DFT results

Task: estimate the PBE result for NbBGe2 (R3m).
Answer: ρ 6.633 g/cm³, average distance from each atom to its closest neighbor 2.397 Å, unit-cell parameter a 3.227 Å, c lattice constant 20.73 Å and ⟨dNN⟩ (Nb site, 4-fold coordination) 2.373 Å

Q: What does GFN1-xTB (tight binding) give for fluorite-type cobalt disilicide (under 12 GPa) (remark: without LO-TO splitting)?
A: The top zone-centre optical mode is 392 cm^-1.

Task: estimate the MACE-MPA-0 (machine-learned potential) result for cadmium metastannate (C2/m) ((001)-plane biaxial strain: -3.6%).
Answer: volume per atom 14 A^3/atom

Q: What does PBE give for ScTaSbP (P-6m2) (+1.2% uniaxial strain along [1-100])?
A: The density of states within about 0.2 eV of the Fermi energy is 0.396 states/eV per atom.

Q: What does PBE give for a 2D sheet of scandium(III) telluride (-2% uniaxial strain along the shortest lattice vector)?
A: The average distance from each atom to its closest neighbor is 2.879 Å, the vertical distance between the top and bottom atoms is 6.960 Å, the minimum first-shell coordination distance d_min of Te is 2.837 Å, the first-shell Te bond distance (max.) is 3.079 Å and the in-plane transverse strain is 0.435 %.

Q: What does r2SCAN give for Ta3Si5 (Pmmm)?
A: The volume per atom is 15 A^3/atom.

Task: estimate the LAK result for V2Se5 (Pmmn).
Answer: net magnetic moment μ 0.0 μB per atom

Task: estimate the GW (G₀W₀@PBE) result for Cd2SSe (P3m1) (+2.25% biaxial strain in the (0001) plane).
Answer: computed VBM–CBM gap 1.5 eV

Q: What does PBEsol give for InGa3B2N6 (P3m1)?
A: The conduction-band effective mass is 0.32 m₀.

Task: estimate the PET-OMat-S (machine-learned potential) result for Li2MnN2 (P-3m1).
Answer: lowest optical-branch frequency at the BZ center (negative for an imaginary mode) 295.9 cm^-1

Task: estimate the PBE result for ZrTiSi2 (Pmmn).
Answer: density of states within about 0.2 eV of the Fermi energy 0.431 states/eV per atom

Task: estimate the r2SCAN result for ThHg2 (P63/mmc).
Answer: formation energy per atom -0.4 eV/atom

Task: estimate the r2SCAN result for Ag5In4Sn (Cm).
Answer: minimum first-shell coordination distance d_min of In 2.871 Å and first-shell In bond distance (max.) 3.797 Å

Q: What does PBEsol give for InGa2AlO6 (Cm)?
A: The volume per atom is 11 A^3/atom.

Q: What does MACE-MPA-0+D3(BJ) (machine-learned potential) give for YLuSi2O7 (C2)?
A: The compression modulus is 144 GPa.

Q: What does r2SCAN give for In3As2Sb (Cm)?
A: The volume per atom is 31 A^3/atom.

Task: estimate the PBE result for merenskyite (palladium ditelluride) ((0001)-plane biaxial strain: +2%).
Answer: volume per atom 26 A^3/atom
In the lab, unstrained PdTe2 (P-3m1) shows a volume of 23.90 Å³/atom (113 K, diffraction).

Task: estimate the PBEsol result for MgLu2TiO6 (P4/mmm).
Answer: formation energy per atom -2.9 eV/atom

Task: estimate the PBEsol result for RbZn4As3 (P4/mmm).
Answer: formation energy per atom -0.3 eV/atom

Q: What does r2SCAN+D3(BJ) give for TlGaNP (R3m) (under 3 GPa) (remark: doubtful)?
A: The average Fermi velocity is 7.665 10⁵ m/s.

Task: estimate the PBEsol result for Co3Cu4 (R-3m) ((0001)-plane biaxial strain: +2%).
Answer: density of states within about 0.2 eV of the Fermi energy 0.966 states/eV per atom, spin polarization near the Fermi level -64.62 %, maximum spin magnetic moment on a single atom 1.605 μ_B, E_strained − E_unstrained 10.17 meV/atom and ⟨σ∥⟩ (tension positive) 7.528 GPa

Q: What does PET-OMat-S (machine-learned potential) give for FeCo2Pd (Pmmm) (remark: without LO-TO splitting)?
A: The top zone-centre optical mode is 232 cm^-1.

Q: What does GFN1-xTB (tight binding) give for wurtzite BP (P63mc) (at 10 GPa)?
A: The lowest optical-branch frequency at the BZ center (negative for an imaginary mode) is 185.8 cm^-1.

Task: estimate the PET-OMat-S (machine-learned potential) result for InNbS4 (R-3m).
Answer: compression modulus 78 GPa

Task: estimate the r2SCAN result for Ta2SiGe (Immm).
Answer: formation energy per atom -0.1 eV/atom

Q: What does PBE give for Au2AgSn (P-6m2)?
A: The density of states within about 0.2 eV of the Fermi energy is 0.467 states/eV per atom and the average Fermi velocity is 8.058 10⁵ m/s.

Task: estimate the LDA (VWN) result for AuCu3O8 (Amm2) (under 8 GPa).
Answer: computed VBM–CBM gap 0.0 eV

Task: estimate the LDA result for WMoSe2Te2 (P-6m2).
Answer: conduction-band effective mass 0.48 m₀

Q: What does PBEsol give for Cd5Mg2S7 (R3m)?
A: The conduction-band effective mass is 0.16 m₀.

Task: estimate the PBE result for Heusler MnNi2Sb.
Answer: net magnetic moment μ 0.9 μB per atom
Experiment gives it a saturation moment per atom of 0.825 μB.

Q: What does PBE+D3(BJ) give for BiScSe2Te (R3m)?
A: The ρ is 6.483 g/cm³, the average distance from each atom to its closest neighbor is 2.791 Å, the unit-cell parameter a is 4.068 Å, the c lattice constant is 28.93 Å and the ⟨dNN⟩ (Sc site, 6-fold coordination) is 2.827 Å.

Q: What does PET-MAD-S 1.6 (machine-learned potential) give for NaGeNO (Pca21)?
A: The volume per atom is 13 A^3/atom.